First-principles data

## monoclinic RbZn₄(BO₃)₃ (P2/c)
r2SCAN meta-GGA results
ΔH_f: -2.14 eV per atom

## triclinic Ga₃Ir(NO₂)₄(NO₃)₁₆ (P1)
r2SCAN meta-GGA results
ΔH_f: -0.35 eV per atom

## Ag3BiSe3 (R3c)
r2SCAN+rVV10 results
ΔH_f: -0.20 eV per atom

## orthorhombic Ba₃In₂Sb₄ (Pnnm)
r2SCAN+rVV10 results
ΔH_f: -0.93 eV per atom

## trigonal Y₂CH₂ (P-3m1)
r2SCAN+rVV10 results
ΔH_f: -0.70 eV per atom

## monoclinic Sc₂GeTe₄ (C2/m)
DFT (PBEsol) results
ΔH_f: -0.87 eV per atom

## Bi4O7 (C2221), no spin
r2SCAN meta-GGA results
ΔH_f: -1.16 eV per atom

## orthorhombic SnNb₂O₆ (Pnma)
r2SCAN meta-GGA results
ΔH_f: -2.52 eV per atom

## monoclinic Pt₂S₃ (C2/m)
r2SCAN+D4 results
ΔH_f: -0.28 eV per atom

## Ba2TaNb4O9 (P4/mmm)
r2SCAN meta-GGA results
ΔH_f: -2.84 eV per atom

## Lu2H3 (P42/mcm)
r2SCAN meta-GGA results
ΔH_f: -0.65 eV per atom

## hexagonal HoMgNi (P-62m)
DFT (PBEsol) results
ΔH_f: -0.29 eV per atom

## monoclinic SrWN₃ (P2₁/c)
r2SCAN meta-GGA results
ΔH_f: -0.79 eV per atom

## SrPd6As4 (P-6m2)
r2SCAN meta-GGA results
ΔH_f: -0.55 eV per atom

## hexagonal Mg(SH)Cl (P6₃mc)
r2SCAN+rVV10 results
ΔH_f: -1.29 eV per atom

## Ag2ZnSnTeS3 (Cm)
r2SCAN+rVV10 results
ΔH_f: -0.39 eV per atom

## monoclinic InVO₂ (C2/m)
r2SCAN+U results
ΔH_f: -1.93 eV per atom

## Bi10Se3 (R-3m)
r2SCAN+rVV10 results
ΔH_f: -0.16 eV per atom

## monoclinic Sr₃CaHf₄O₁₂ (Pm)
r2SCAN meta-GGA results
ΔH_f: -3.65 eV per atom

## tetragonal Ta₃Ga₂ (P4/mbm), NM calculation
r2SCAN meta-GGA results
ΔH_f: -0.36 eV per atom

## monoclinic Ba₂Bi₂O₅ (P2₁/c)
HSE06+D3 results
ΔH_f: -2.02 eV per atom

## tetragonal Ta₄Nb₄Ru (I4/mmm)
r2SCAN+rVV10 results
ΔH_f: -0.17 eV per atom

## tetragonal Ba₁₆Zr₁₂Ti₃SiO₄₈ (I4mm)
r2SCANh results
ΔH_f: -3.53 eV per atom

## monoclinic Y₅Sb₄S (C2/m)
r2SCAN meta-GGA results
ΔH_f: -1.55 eV per atom

## Lu2Rh9B6 (P6/mmm)
r2SCAN meta-GGA results
ΔH_f: -0.67 eV per atom

## tetragonal YPd₂P₂ (I4/mmm)
r2SCAN meta-GGA results
ΔH_f: -1.01 eV per atom

## trigonal MgZnO₂ (P3m1)
r2SCAN meta-GGA results
ΔH_f: -2.26 eV per atom

## orthorhombic CdGa₄Sb₄Se (Imm2)
r2SCAN meta-GGA results
ΔH_f: -0.31 eV per atom

## trigonal CrTiBr₆ (P-31c)
r2SCAN+rVV10 results
ΔH_f: -1.25 eV per atom

## cubic BaSrZnWO₆ (F-43m)
r2SCAN meta-GGA results
ΔH_f: -2.69 eV per atom

## Rb3PS4 (Pnma)
r2SCAN+rVV10 results
ΔH_f: -1.21 eV per atom

## cubic YSn₃
r2SCAN+rVV10 results
ΔH_f: -0.46 eV per atom
expt.: formation enthalpy = -209.2 kJ/mol, or -0.5421 eV/atom (calorimetry)